First-principles data

Compound & Space group & System & Theory & Average volume per atom [Å³/atom] & measured \\
\hline
rhombohedral Al$_{2}$LuLaO$_{6}$ & No. 155 & - & PBEsol & 10.4 & - \\
AuCdGa2 & Cmcm & - & r2SCAN & 19.0 & - \\
rhombohedral elemental phosphorus (P) & No. 166 & at 2 gigapascals & LDA & 19.3 & P (Cmce) at ambient pressure: volume = 19.03 Å³/atom (293 K, diffraction) \\
Ta2IrNi8 & C2/m & -0.75% biaxial strain in the (001) plane & r2SCAN & 11.9 & - \\